DFT results

| formula | space group | system | method | mean atomic volume [A^3/atom] | lab value |
|---|---|---|---|---|---|
| Si7C | C2/m, #12 | under biaxial strain of +1.5% in the (001) plane | Tersoff (force field) | 17.4 | - |
| NaAuRe2O8 | I-4, #82 | 3 GPa | DFT (PBEsol) | 12.9 | - |
| AgMgBO3 | P6_3/mmc, #194 | - | MACE-MPA-0 (machine-learned potential) | 10.9 | - |
| CdZnS2 | P3m1 | at 6 GPa | MACE-MPA-0 (machine-learned potential) | 21.3 | - |
| B2 TiAu | Pm-3m, #221 | - | r2SCAN meta-GGA | 17.3 | volume = 17.23 Å³/atom (diffraction) |
| AgO (silver(II) oxide) | P4_2/mmc, #131 | under biaxial strain of -0.8% in the (001) plane | PET-OMAD-S (machine-learned potential) | 14.1 | unstrained AgO (C2/c): volume = 13.33 Å³/atom (diffraction) |
| MgMn4O8 | R-3m | - | DFT (PBEsol) | 10.3 | - |
| SnO2 (tin dioxide) | I4/m, #87 | - | DFT (PBE) | 15.8 | SnO2 (P42/mnm): volume = 11.97 Å³/atom (diffraction) |
| BaTiNi2Sb2 | R3m, #160 | +2% uniaxial deformation along [0001] | DFT (PBEsol) | 22.2 | - |
| Ba2SrTi3O9 | Cmmm, #65 | 5 GPa | MACE-MPA-0 (machine-learned potential) | 12.5 | - |
| ordered Al0.5Ga0.5N | R3m, #160 | - | RPBE | 11.4 | - |
| GeSi2 | I-4m2, #119 | - | Tersoff (force field) | 20.8 | - |
| HfNb3O8 | Immm, #71 | under biaxial strain of +1.2% in the (010) plane | r2SCAN meta-GGA | 12.2 | - |
| HgZn3S2Se2 | Amm2, #38 | under biaxial strain of +2% in the (010) plane | Stillinger-Weber (force field) | 23.2 | - |
| CrFePtNi | Pmm2 | - | MACE-MPA-0 (machine-learned potential) | 12.9 | - |
| Li3SbNi2O6 | C2/c, #15 | under biaxial strain of +0.75% in the (100) plane | DFT (PBE) | 10.0 | unstrained Li3SbNi2O6 (C2/m): volume = 9.40 Å³/atom (298 K, diffraction) |
| Zr2InS3 | P-3m1, #164 | - | PET-OMat-S (machine-learned potential) | 22.3 | - |
| HgZnTe2 | P3m1 | - | DFT (PBE) | 33.1 | - |
| Ca2SiO4 (dicalcium silicate) | P2_1/c, #14 | -3% uniaxial deformation along [100] | MACE-MPA-0+D3(BJ) (machine-learned potential) | 13.5 | unstrained Ca2SiO4 (P21/c): volume = 12.32 Å³/atom (diffraction) |
| ordered Sn0.5Ge0.5 | F-43m, #216 | - | DFT (PBE) | 30.5 | - |
| Ga3AsSb2 | I-4m2 | +4.5% biaxial strain in the (001) plane | MACE-MPA-0 (machine-learned potential) | 28.8 | - |
| ordered InP0.5As0.5 | R3m, #160 | - | DFT (PBE) | 28.0 | - |
| Hf2N2O | P2_1/m, #11 | - | DFT (PBEsol) | 12.1 | - |
| In3Se2S | Cm | - | SevenNet-0+D3(BJ) (machine-learned potential) | 28.5 | - |